{"formula": "rhombohedral Mo2TiB6", "sg": "No. 166", "xc": "DFT (PBEsol)", "K_0 [GPa]": 296}
{"formula": "diamond-cubic Ge", "sg": "Fd-3m", "case": "at 4 GPa", "xc": "DFT (PBEsol)", "K_0 [GPa]": 87, "measured": "Ge (Fd-3m) at ambient pressure: bulk modulus 77.2 GPa"}
{"formula": "Heusler SnPd2Y", "xc": "DFT (PBEsol)", "K_0 [GPa]": 125}
{"formula": "fcc Ir", "sg": "Fm-3m", "xc": "DFT (PBEsol)", "K_0 [GPa]": 391, "measured": "bulk modulus 360 GPa (fcc, 300 K, synchrotron powder XRD in diamond-anvil cell)"}
{"formula": "AlB2-type yttrium diboride", "xc": "PET-OMAD-S (machine-learned potential)", "K_0 [GPa]": 154}
{"formula": "hexagonal Mo3RuN4", "sg": "No. 187", "xc": "MACE-MPA-0 (machine-learned potential)", "K_0 [GPa]": 352}
{"formula": "trigonal AlCuAg", "sg": "No. 156", "xc": "DFT (PBEsol)", "K_0 [GPa]": 120}
{"formula": "Al3PAs2", "sg": "P3m1", "xc": "DFT (PBEsol)", "K_0 [GPa]": 77}
{"formula": "hexagonal ZnLiGe", "sg": "No. 186", "xc": "MACE-MPA-0 (machine-learned potential)", "K_0 [GPa]": 47}
{"formula": "CaMg2Bi2", "sg": "P-3m1", "case": "at 2 GPa", "xc": "DFT (PBEsol)", "K_0 [GPa]": 46, "measured": "CaMg2Bi2 (P-3m1) at ambient pressure: bulk modulus 36 GPa (resonant ultrasound spectroscopy)"}
{"formula": "tetragonal Al2CuRh", "sg": "No. 123", "xc": "PET-OMat-S (machine-learned potential)", "K_0 [GPa]": 147}
{"formula": "trigonal ordered Sc0.5Al0.5N", "sg": "No. 156", "xc": "DFT (PBEsol)", "K_0 [GPa]": 162}
{"formula": "rock-salt magnesium selenide", "case": "-1.5% uniaxial strain along [110]", "xc": "DFT (PBEsol)", "K_0 [GPa]": 67, "measured": "MgSe (Fm-3m): bulk modulus 62.8 GPa (powder, energy-dispersive X-ray diffraction under pressure)"}
{"formula": "tetragonal AlBaGe", "sg": "No. 109", "xc": "DFT (PBEsol)", "K_0 [GPa]": 46}
{"formula": "hexagonal ordered Ta0.5Nb0.5N", "sg": "No. 187", "xc": "r2SCAN meta-GGA", "K_0 [GPa]": 345}
{"formula": "double perovskite AgCs2AsBr6", "xc": "PET-OMAD-S (machine-learned potential)", "K_0 [GPa]": 27}
{"formula": "AlSb", "sg": "F-43m", "case": "+3.6% shear strain between [001] and [110]", "xc": "DFT (PBEsol)", "K_0 [GPa]": 54, "measured": "unstrained AlSb (F-43m): bulk modulus 59.2 GPa (298 K, adiabatic)"}
{"formula": "tetragonal Ge5Sn", "sg": "No. 119", "xc": "PET-OMAD-S (machine-learned potential)", "K_0 [GPa]": 58}
{"formula": "D022 titanium trialuminide", "xc": "DFT (PBEsol)", "K_0 [GPa]": 112, "measured": "bulk modulus 105.6 GPa (tI8, polycrystal, average of single-crystal constants)"}
{"formula": "tetragonal NbTi2CN2", "sg": "No. 107", "xc": "PET-OMAD-S (machine-learned potential)", "K_0 [GPa]": 268}
{"formula": "matlockite (PbFCl)", "sg": "P4/nmm", "xc": "DFT (PBEsol)", "K_0 [GPa]": 58}
{"formula": "cubic Ru3Zr", "sg": "No. 221", "xc": "DFT (PBEsol)", "K_0 [GPa]": 249}
{"formula": "hexagonal close-packed magnesium", "xc": "DFT (PBE)", "K_0 [GPa]": 38, "measured": "bulk modulus 36 GPa (polycrystal, 293 K)"}
{"formula": "tetragonal ordered Ba0.5Sr0.5F2", "sg": "No. 123", "xc": "DFT (PBEsol)", "K_0 [GPa]": 67}